Calculated properties

Compound & Space group & Functional & Remark & Volume per atom [A^3/atom] & measured \\
\hline
orthorhombic MgZnAg4Si2S8 & Amm2 & PET-MAD-S 1.6 (machine-learned potential) & - & 21 & - \\
Sr2Nb2O7 & Cmc21 & DFT-PBEsol & - & 14 & volume 13.58 Å³/atom (diffraction) \\
monoclinic iridium tin sulfide (IrSnS4) & P2/m & rVV10 & - & 20 & - \\
Pt2NiPdS8 & P-1 & DFT (LDA) & doubtful: it relaxed to a cell whose proportions differ from the given one's by over 8% & 16 & - \\
orthorhombic LaCu2AsP & Cmcm & DFT (r2SCAN) & - & 18 & - \\
monoclinic Ir-Cu compound IrCu & C2/m & DFT (r2SCAN) & - & 13 & - \\
monoclinic cobalt telluride (CoTe2) & C2/m & DFT (LDA) & - & 21 & CoTe2 (Pnnm): volume 21.60 Å³/atom (diffraction) \\
AuCuIn4 & P4/mmm & mBEEF & - & 22 & - \\